We ran r²SCAN+SOC on the (010) surface of BaPt2InSn in P21/m (7.0 Å film) and found that its electronic DOS in a window of about ±0.2 eV centered on the Fermi energy is 0.515 states/eV per atom.
We ran DFT (r2SCAN) on a Sb-on-Te substitution (SbTe) in Rb2Cu2TiTe4 in C222 (1/16 substitution) and found that its calculated largest energy gap near the Fermi level is 0.642 eV and its calculated occupied-unoccupied gap is 0.214 eV.
We ran DFT (r2SCAN) on Fe3B2 in P4/mbm and found that its calculated bandgap energy is 0.0 eV.
We ran r²SCAN+SOC on a P-on-C substitution (PC) in a sheet of Nb2CSe2 (1/9 substitution) and found that its E_vac − E_F is 5.1 eV.
When a Sb-on-Te substitution (SbTe) in Cu3NbSe3Te in R3m (1/4 substitution) is calculated with PET-MAD-S 1.6 (machine-learned potential), the ΔE_sub is 1.2 eV.
When the (0001) surface of Au3Sn3Bi in R-3 (12.1 Å film) is calculated with r²SCAN+SOC, the specific surface energy is 0.5 J/m2.
When the (001) facet of La2NTe in P4/nmm (9.3 Å thick film) is calculated with rMS-RPBEl, the electronic DOS in a window of about ±0.2 eV centered on the Fermi energy is 0.469 states/eV per atom.
We ran DFT-PBEsol on Sr4SnP in P4/mmm and found that its electronic DOS in a window of about ±0.2 eV centered on the Fermi energy is 0.453 states/eV per atom, its arithmetic mean of the Voigt and Reuss shear moduli is 17.24 GPa, its Young's modulus (Voigt–Reuss–Hill average) is 43.80 GPa, its C11 is 54.53 GPa, its C12 is 28.63 GPa and its C13 is 12.50 GPa.
We ran MACE-MPA-0 (machine-learned potential) on a neutral O-site vacancy (VO) (site 2 of 4) in monazite europium(III) phosphate (24-atom supercell, referenced to the pure elements) and found that its defect formation enthalpy ΔH_f is 3.0 eV.
We ran DFT (LDA) on TaNiSi in R-3m (remark: doubtful: it includes the strain energy of another functional's geometry) and found that its formation enthalpy is -0.2 eV atom⁻¹.
We ran rMS-RPBEl on a (010) slab of La6AgIn5 (approx. thickness: 8 Å, orientation: {110} (parent cubic basis)) and found that its E_vac − E_F is 3.2 eV.
When a Sc-on-Ti substitution (ScTi) in tetragonal strontium titanium oxide in I4/mcm (1/8 substitution) is calculated with DFT-PBEsol (remark: doubtful), the net spin magnetic moment per cell is 0.160 Bohr magnetons and the largest local magnetic moment (spin contribution) is 0.009 Bohr magnetons.
We ran PET-OMat-S (machine-learned potential) on Ti3Co3NiPtAl2 in Cm and found that its arithmetic mean of the Voigt and Reuss shear moduli is 54.75 GPa, its Young's modulus (Voigt–Reuss–Hill average) is 147.5 GPa, its highest Gamma-point phonon wavenumber of the calculated cell is 324.5 cm⁻¹, its excess enthalpy over a mechanical mixture of C2/m Ti3Co3Pt2Al2 and C2/m Ti3Co3Ni2Al2 is 2.396 meV atom⁻¹, its ν_H is 0.347 and its longitudinal sound speed in the polycrystalline material is 5.473 km s⁻¹.
When Zr4O in Pm-3m is calculated with DFT (LDA), the electronic DOS in a window of about ±0.4 eV centered on the Fermi energy is 0.866 states/eV per atom.
When a (10-11) slab of Ti3In2 (approx. thickness: 8 Å, orientation: {411} (parent cubic basis)) is calculated with PBEsol+SOC, the electronic DOS in a window of about ±0.2 eV centered on the Fermi energy is 1.299 states/eV per atom, the largest local magnetic moment (spin contribution) is 0.723 Bohr magnetons and the maximum magnitude of the site-projected orbital moment is 0.014 Bohr magnetons.
We ran DFT-PBEsol on a neutral Te-on-Sb antisite defect (TeSb) (site 3 of 3) in a sheet of ScSbSe2Te (calculated in a cell of 30 atoms) (remark: doubtful) and found that its net spin magnetic moment per cell is 0.330 Bohr magnetons and its largest local magnetic moment (spin contribution) is 0.083 Bohr magnetons.
When Au substituting for Ru in LaRuSi2 in P21/m (1 in 8) is calculated with r²SCAN+SOC (remark: doubtful: it includes the strain energy of another functional's geometry), the ΔE_sub is 0.9 eV.
When a neutral native Ga interstitial (Ga_i) in ordered In0.4Ga0.6N in I-4m2 (calculated in a cell of 50 atoms) is calculated with DFT (r2SCAN), the calculated largest energy gap near the Fermi level is 0.533 eV and the calculated occupied-unoccupied gap is 0.000 eV. In experiments on In0.4Ga0.6N (alloy, P63mc), the band gap is 2.05 eV (film, optical transmission).
We ran SevenNet-l3i5 (machine-learned potential) on Sc6Se5S in C2/m and found that its lowest zone-center optical phonon frequency (negative if imaginary) is 50.58 cm⁻¹.
When a Cd-on-Al substitution (CdAl) in L21 TiCu2Al (1/8 substitution) is calculated with r²SCAN+SOC, the ΔE_sub is 1.0 eV.
We ran DFT-PBEsol on the (101) facet of SnTe3 in P4/nmm (8.3 Å thick film) (remark: doubtful) and found that its electronic DOS in a window of about ±0.2 eV centered on the Fermi energy is 0.384 states/eV per atom.
When Cs2SnBr4I2 in I4/mmm is calculated with DFT (LDA), the calculated direct band gap is 0.849 eV. When Cs2SnBr4I2 (alloy, Fm-3m) is measured, the optical gap is 1.63 eV (film, UV-vis-NIR absorption edge).
When Zn substituting for Pb (site 2 of 2) in Pb3O4 in Pbam (1 in 12) is calculated with DFT (r2SCAN), the ΔE_sub is 0.1 eV.
We ran DFT-PBEsol on Ti3Ga in Pm-3n and found that its electronic DOS in a window of about ±0.4 eV centered on the Fermi energy is 1.293 states/eV per atom.